First-principles data

Formula  Space group  System  Functional  Remark  Result  expt.
ordered Cd0.5Hg0.5S  P3m1, #156  (0001) biaxial strain, ε∥ = +1.5%, ε⊥ = 0  GGA-PBEsol  -  avg. NN distance rNN 2.560 Å; distance from mercury to the closest atom in its first coordination shell 2.569 Å; first-shell Hg bond distance (max.) 2.578 Å  -
CsLiNb2O6  R32, #155  -  GGA-PBEsol  -  atomic volume 13 Å³ per atom  -
Hf3SiO8  Immm  -0.75% biaxial strain in the (100) plane  LAK  -  direction-averaged hole mass mh (harmonic mean) 1.726 m_e; strain energy per atom 1.976 meV/atom; ⟨σ∥⟩ (tension positive) -3.197 GPa  -
SnPtS4  P2/m  +2% biaxial strain in the (100) plane, other dimensions held  HSE06@PBE  -  calculated min. direct gap 1.649 eV  -
perovskite-type RbNbO3  Amm2, #38  -  GGA-PBE  -  atomic volume 15 Å³ per atom  volume 13.63 Å³/atom (300 K, diffraction)
YN  P63/mmc  started as NiAs type  GGA-PBE  -  bulk modulus B 146 GPa  -
PbSiPAs  R3m, #160  under an applied pressure of 4 GPa  DFT-LDA  -  average vF 10.95 10⁵ m/s  -
K2CrI6O18  P-1, #2  -  r2SCAN meta-GGA  -  magnetic moment 0.1 μB per atom  -
ordered Hg0.5Cd0.5  R-3m, #166  -  DFT-LDA  -  density of electronic states g(E) within roughly 0.2 eV on either side of the Fermi level 0.319 states/eV per atom; average vF 13.22 10⁵ m/s  -
rock-salt BaS  Fm-3m  -  SevenNet-0 (machine-learned potential)  -  bulk modulus B 37 GPa  bulk modulus 55.1 GPa (diamond-anvil powder XRD)
LuScO3  R3m  on the lattice of InScO3  WC  -  CBM effective mass 0.86 m_e  -
GaS  -  sheet  PBE0@PBE  -  valence band maximum below the vacuum level 7.1 eV  -
α-cristobalite SiO2  -  -  PET-OMAD-S (machine-learned potential)  -  atomic volume 15 Å³ per atom  volume 14.27 Å³/atom (diffraction)
SrPbTi2O6  Pmm2, #25  under +3% shear between [001] and [100]  r2SCAN meta-GGA  -  frequency of the lowest Γ-point optical mode (negative values denote imaginary frequencies) 67.96 cm^-1; average high-frequency dielectric constant 5.774; orientationally averaged refractive index in the long-wavelength limit 2.403  Pb0.5Sr0.5TiO3 (alloy): refractive index 2.27 (film, at 532 nm)
Cs5RbI6  P2/m, #10  -  PET-MAD-S 1.6 (machine-learned potential)  -  bulk modulus B 12 GPa  -
TiWNi2Si4  P2/m, #10  -  PET-OMat-S (machine-learned potential)  -  atomic volume 13 Å³ per atom  -
LuNaSSe  I41md, #109  ε_[110] = +1.5%, uniaxial  PET-MAD-S 1.6 (machine-learned potential)  -  atomic volume 23 Å³ per atom  -
ordered Sn0.125Si0.875  R3, #146  under biaxial strain of -3% in the (11-20) plane  GGA-PBEsol  -  atomic volume 18 Å³ per atom  -
beta-AgI  P63mc, #186  -  r2SCAN meta-GGA  -  atomic volume 36 Å³ per atom  volume 34.03 Å³/atom (diffraction)
VNbO4  Cmmm  +1% biaxial strain in the (001) plane  GGA-PBEsol  -  density of electronic states g(E) within roughly 0.2 eV on either side of the Fermi level 0.523 states/eV per atom; spin polarization around the Fermi energy 81.43 %; maximum local spin moment 1.468 μB; strain energy per atom 2.341 meV/atom; ⟨σ∥⟩ (tension positive) 3.711 GPa  -
Nb2VCN2  I4mm  -  SevenNet-l3i5 (machine-learned potential)  -  formation energy -0.8 eV per atom  -
CaV2As2  P-3m1, #164  -  GGA-PBE  -  unit-cell parameter a 3.944 Å; length of lattice vector c 7.307 Å; density 4.922 g/cm^3; avg. NN distance rNN 2.586 Å; distance from calcium to the closest atom in its first coordination shell 2.966 Å; first-shell Ca bond distance (max.) 2.966 Å  -
LuSc3Ga2Al2O12  R3  +1.2% uniaxial strain along [0001]  GGA-PBEsol  -  calculated VBM–CBM gap 4.2 eV  -
Li6CSe  R-3m  -  SevenNet-l3i5 (machine-learned potential)  without LO-TO splitting  highest Γ-point phonon frequency 547 cm^-1  -